Calculated properties

Task: estimate the DFT-r2SCAN result for stannite Cu2HgGeS4 (I-42m, #121).
Answer: volume 20 Å³ per atom
In experiments on Cu2HgGeS4 (I-42m), the volume is 19.84 Å³/atom (diffraction).

Q: What does DFT-r2SCAN give for rock-salt potassium iodide?
A: The volume is 45 Å³ per atom.
When it is measured, the volume is 43.78 Å³/atom (diffraction).

Task: estimate the DFT-r2SCAN result for Ti2Nb5Mo4 (C2/m, #12).
Answer: volume 17 Å³ per atom

Q: What does r²SCAN+rVV10 give for Y3BiTe2 (Immm)?
A: The volume is 30 Å³ per atom.